DFT results

With PET-MAD-S 1.6 (machine-learned potential), we obtain for RaP2O6 (P-31m) a cell volume per atom of 12 Å³ per atom.
Calculations on In3GaAlP5 (No. 8) with r²SCAN yield a lowest zone-center optical phonon frequency (negative if imaginary) of 65.22 cm-1, an orientationally averaged electronic relative permittivity εr,∞ of 9.088 and a n∞ (orientational average) of 3.015.
With rVV10, we obtain for Sc2SSe2 (No. 166) a c13 of 15.08 GPa, a c33 of 52.73 GPa, a c44 of 11.46 GPa and a Poisson's ratio from the Hill-averaged bulk and shear moduli of 0.263.
Calculations on CdZn4S3Te2 (No. 160) (P = 1 GPa) with MACE-MPA-0 (machine-learned potential) yield a lowest zone-center optical phonon frequency (negative if imaginary) of 25.11 cm-1.
With GGA-PBEsol, we obtain for SrScPt2Ga4 (No. 38) a room-temperature resistivity of 42 μΩ·cm.
Calculations on MgZrAuZn (No. 216) (fixed MgZrAuAg cell) with r²SCAN yield a mean nearest-neighbour distance of 2.899 Å and an average Zn-site bond length (8 nearest neighbors) of 2.899 Å.
With HSE06, we obtain for magnesium dicarbide (No. 191) (fixed MgB2 cell) a density of states N(E) averaged over approximately EF ± 0.2 eV of 0.343 states/eV per atom and a mean carrier speed at the Fermi energy of 8.823 10⁵ m/s.
Calculations on ordered MgS0.2Se0.8 (No. 71) with r²SCAN yield a lattice parameter a of 3.830 Å, a unit cell dimension b of 5.423 Å, a lattice constant c of 19.17 Å, a ρ_calc of 3.917 g/cm3 and a mean nearest-neighbour distance of 2.685 Å.
Calculations on double perovskite Ba2HoSbO6 (-3% (001) biaxial strain) with r²SCAN (remark: not the ground state) yield a maximum local spin moment of 3.898 Bohr magnetons and an average of the two in-plane principal stresses (tension taken as positive) of -11.08 GPa.
With HSE06, we obtain for MgCr2O5 (Cmcm) a calculated energy gap of 0.0 eV.
Calculations on Pd2Cu2Zn (I4/mmm) (on the lattice of Pd2Au2Zn) with HSE06 yield a lowest zone-center optical phonon frequency (negative if imaginary) of 65.93 cm-1.
With GGA-PBEsol, we obtain for In5AlAs3P3 (No. 156) an isotropic shear modulus μ (Hill approximation) of 30.83 GPa, a Young's modulus (Voigt–Reuss–Hill average) of 79.61 GPa, a c11 of 110.5 GPa, a c12 of 42.81 GPa and a c13 of 36.11 GPa.
Calculations on GaAl2P3 (No. 44) (P = 8 GPa) with r²SCAN yield a lattice parameter a of 3.771 Å, a unit cell dimension b of 11.31 Å, a lattice constant c of 5.325 Å, a ρ_calc of 3.168 g/cm3, a mean nearest-neighbour distance of 2.307 Å and a min. P–1NN distance of 2.307 Å.
Calculations on Ti6BSi2 (No. 189) with HSE06 yield a density of states N(E) averaged over approximately EF ± 0.2 eV of 0.412 states/eV per atom.
With MACE-MPA-0 (machine-learned potential), we obtain for Rb2BeO2 (No. 139) a cell volume per atom of 22 Å³ per atom.
Calculations on Co3Ga2Al (P4/mmm) with AM05 yield a cell volume per atom of 11 Å³ per atom.
Calculations on La2YRh3C6 (No. 5) with SG4 (remark: doubtful: it includes the strain energy of another functional's geometry) yield a ΔHf of -0.3 eV per atom.
With HSE03, we obtain for LuAu4In (Cmmm) a density of states N(E) averaged over approximately EF ± 0.2 eV of 0.282 states/eV per atom.
Calculations on Y3AlC (No. 221) with LDA yield a cell volume per atom of 22 Å³ per atom.
Calculations on ScMoN3 (No. 26) with PET-OMat-S+D3(BJ) (machine-learned potential) yield a ΔHf of -0.9 eV per atom.
With r2SCAN+SOC, we obtain for TaV3Pt4 (I4/mmm) a cell volume per atom of 15 Å³ per atom.
Calculations on beta-SrBr2 (Fm-3m) with DD-r2SCANH yield a calculated energy gap of 6.6 eV.
With GFN1-xTB (tight binding), we obtain for Ti4ZrN4 (I4/m) (-4.5% biaxial strain in the (001) plane) (remark: without LO-TO splitting) a highest phonon wavenumber at q = 0 (without LO–TO splitting) of 631 cm-1.
With LDA, we obtain for SiSSe (No. 46) (remark: doubtful: it relaxed to a cell whose proportions differ from the given one's by over 8%) a calculated energy gap of 1.8 eV.
With HSE06, we obtain for GaBP2 (No. 156) (uniaxially strained by +1% along [1-100]) a calculated Eg^dir of 1.731 eV.
With LDA, we obtain for Mg2ZnCdTe4 (No. 6) (remark: doubtful: it includes the strain energy of another functional's geometry) a mixing enthalpy with respect to Pmn21 MgCdTe2 and Pmn21 MgZnTe2 of 3.221 meV atom⁻¹.
Calculations on 2H-BaNiO3 (P63/mmc) (+3% biaxial strain in the (0001) plane) with rev-vdW-DF2 yield a strain energy of 14.46 meV atom⁻¹ and an average of the two in-plane principal stresses (tension taken as positive) of 5.531 GPa.
Calculations on MgInAlSe2S2 (No. 5) with HSE06 yield a calculated energy gap of 3.1 eV.
Calculations on LuScTe2BrCl (No. 25) (+1.5% (001) biaxial strain) with PET-OMAD-S+D3(BJ) (machine-learned potential) yield a lowest zone-center optical phonon frequency (negative if imaginary) of 28.77 cm-1.
As measured, unstrained Ni2SiO4 (Pnma) has an ordered moment of 2.08 μB (for Ni, 2 K, neutron powder diffraction). With r2SCAN+rVV10, we obtain for dinickel orthosilicate spinel (under biaxial strain of +1.6% in the (110) plane, other dimensions fixed) a maximum local spin moment of 1.688 Bohr magnetons, a strain energy of 7.594 meV atom⁻¹ and an average of the two in-plane principal stresses (tension taken as positive) of 7.954 GPa.
Calculations on NaHgSbSe4 (No. 82) with HSE06 yield a K0 of 15 GPa.
With r²SCAN, we obtain for ScIn2AlN4 (No. 10) a ΔHf of -0.8 eV per atom.